Calculated properties

* Hg4BeSe5 (I-4), (100) surface: r2SCAN ionization energy 5.5 eV
* ilmenite-type CuVO$_3$ (#148), Sn substitutional on vanadium: the study of a defect (r2SCAN, against HSE06's band edges) ΔH$_f$ of the defect at E$_F$ = E$_{VBM}$ + E$_g$/2 in its most favorable growth limit 1.63 eV
* monoclinic Cu$_2$GeS$_3$: HSE06 computed bandgap 1.2 eV [measured: band gap 1.59 eV (exciton photoluminescence)]
* (031)-oriented orthorhombic Y$_3$Ge$_5$ surface: RPBE RPBE adsorption energy of O -1.411 eV